First-principles data

DFT-LDA predicts that monoclinic ordered Sb2Te1.5Se1.5 (Cm, monoclinic) ((001)-plane biaxial strain: -1.5%) has a volume of 27.8 Å³ per atom.
r²SCAN predicts that orthorhombic LiAuO (Fddd, orthorhombic) (uniaxial [100] strain of -1.5%) has a calculated minimum direct band gap of 0.969 eV.
DFT-LDA gives orthorhombic BeMnSeS (Pmm2, orthorhombic) (remark: not the ground state) a net spin moment of 1.21 Bohr magnetons per atom.
GGA-PBEsol predicts that α-quartz germanium dioxide (P3_221, trigonal) has a calculated minimum direct band gap of 3.235 eV. In experiments on GeO2 (P3221), the band gap is 6.6 eV (hexagonal, quartz type).
GGA-PBEsol gives RhCuAl2 (P4/mmm) a cell parameter a of 2.971 angstrom, a c of 5.959 angstrom, a calculated density of 6.957 g/cc, a mean nearest-neighbor separation of 2.574 angstrom, a minimum first-shell coordination distance d_min of Al of 2.573 angstrom and a distance from aluminum to the furthest atom in its first coordination sphere of 2.578 angstrom.
rev-vdW-DF2 gives rhombohedral Ga2AsBr (R3m, rhombohedral) a volume of 28.3 Å³ per atom.
WC gives tetragonal RuPt (P4/mmm, tetragonal) ((001)-plane biaxial strain: -0.8%) a softest optical mode frequency at q = 0 (negative if unstable) of 159.1 cm^-1.
GGA-PBEsol gives trigonal TiMoGe (P3m1, trigonal) a calculated density of 7.422 g/cc, a mean nearest-neighbor separation of 2.600 angstrom, a cell parameter a of 3.107 angstrom, a c of 5.794 angstrom and a mean bond length between the Ge site and its 6 nearest neighbours of 2.636 angstrom.
GGA-PBE predicts that monoclinic ordered PtGe0.5Si0.5 (P2_1/m, monoclinic) has a minimum first-shell coordination distance d_min of Pt of 2.418 angstrom and a distance from platinum to the furthest atom in its first coordination sphere of 3.163 angstrom.
r²SCAN gives In2AlAs3 (I-4m2) a K_0 of 64 GPa.
PW91 gives dolomite CaMgC2O6 (R-3, rhombohedral) a calculated band gap E_g of 5.14 eV.
revPBE predicts that hexagonal zinc sulfide ((0001)-plane biaxial strain: -0.8%) has a volume of 20.4 Å³ per atom. Experiment gives unstrained ZnS (P63mc) a volume of 19.81 Å³/atom (diffraction).
GGA-PBEsol predicts that rhombohedral GaIn6P7 (R3m, rhombohedral) ((0001)-plane biaxial strain: -2.4%) has a cell parameter a of 4.016 angstrom, a c of 71.63 angstrom, a calculated density of 4.858 g/cc, a mean nearest-neighbor separation of 2.474 angstrom, a minimum first-shell coordination distance d_min of In of 2.498 angstrom and a distance from indium to the furthest atom in its first coordination sphere of 2.545 angstrom.
GGA-PBEsol gives ZrNbSi4 (P2/c) a calculated band gap E_g of 0.00 eV.
RPBE gives monoclinic hafnium silicate (P2, monoclinic) ([001]–[010] shear strain: +1.5%) a calculated minimum direct band gap of 4.964 eV.
GGA-PBEsol predicts that trigonal TiTaAlC (P-3m1, trigonal) ((0001)-plane biaxial strain: +3%) has a calculated band gap E_g of 0.00 eV.
r²SCAN gives tetragonal LuNi2Si2 (I4/mmm, tetragonal) a cell parameter a of 3.890 angstrom, a c of 9.441 angstrom, a calculated density of 8.102 g/cc, a mean nearest-neighbor separation of 2.417 angstrom, a minimum first-shell coordination distance d_min of Si of 2.272 angstrom and a distance from silicon to the furthest atom in its first coordination sphere of 2.370 angstrom.
PET-MAD-S 1.6 (machine-learned potential) predicts that orthorhombic Cr2MoO9 (Cmmm, orthorhombic) has a Voigt–Reuss–Hill shear modulus of 108.7 GPa and a Hill-averaged Young's modulus of 269.7 GPa.
PET-OMat-S (machine-learned potential) gives 2H-barium cobaltite a volume of 13.6 Å³ per atom. Experiment gives BaCoO3 (P-6m2) a volume of 13.11 Å³/atom (diffraction).
GGA-PBEsol gives B2 AuZn (remark: without LO-TO splitting) an ω_max(Γ) of 146 cm^-1.
GGA-PBEsol predicts that titanium dioxide-B ((100)-plane biaxial strain: +1.5%) (remark: doubtful) has a hole effective mass m_h* harmonically averaged over directions of 3.129 m_0. As measured, unstrained TiO2 (anatase, I41/amd) has a hole mass of 0.8 m_e.
HSE06@PBE gives B20 RuGe (under an applied pressure of 4 GPa) (remark: doubtful: the step to a band edge, which was taken from another method's bands, may not hold here) a calculated minimum direct band gap of 0.355 eV. As measured, RuGe (B20 cubic, P213) at ambient pressure has a band gap of 0.15 eV (ceramic, electrical resistivity).
DFT-LDA predicts that hexagonal NaNbSe2 (P6_3/mmc, hexagonal) ((0001)-plane biaxial strain: +2.4%, cell clamped out of plane) has a hole effective mass m_h* harmonically averaged over directions of 0.723 m_0.
r²SCAN predicts that Sr3V2O8 (R-3m) (+1.2% uniaxial strain along [0001]) (remark: without LO-TO splitting) has an ω_max(Γ) of 890 cm^-1.
LAK gives rhombohedral ZrHfCN (R3m, rhombohedral) a calculated band gap E_g of 0.00 eV.
BLYP predicts that tetragonal PbCd2F6 (I4/mmm, tetragonal) ((001)-plane biaxial strain: +3%) has a calculated band gap E_g of 2.42 eV.
PBE0@PBE predicts that Sn2GeSi3N8 (Pm) (-3% biaxial strain in the (001) plane, other dimensions held) has a calculated band gap E_g of 4.10 eV.
PET-OMat-S (machine-learned potential) predicts that tetragonal calcium hydride (P4_2/mnm, tetragonal) has a relative energy vs. the Pnma polymorph of 113.2 meV/atom.
GGA-PBE predicts that tetragonal indium antimonide (P4/mmm, tetragonal) has a calculated density of 6.980 g/cc, a mean nearest-neighbor separation of 3.339 angstrom, a cell parameter a of 3.339 angstrom, a c of 5.049 angstrom and a mean bond length between the In site and its 14 nearest neighbours of 3.604 angstrom. Experimentally, InSb (cubic, F-43m) has a density of 5.775 g/cm³ (300 K).
MACE-MPA-0 (machine-learned potential) predicts that InGaSc2N4 (P3m1) (P3m1 order with 20% unlike pairs) has a volume of 14.2 Å³ per atom.
GGA-PBE predicts that monoclinic Hf3Ti3CN5 (P2/m, monoclinic) has a volume of 11.0 Å³ per atom.
GGA-PBEsol gives Sn3AlN (Pm-3m) a volume of 20.7 Å³ per atom.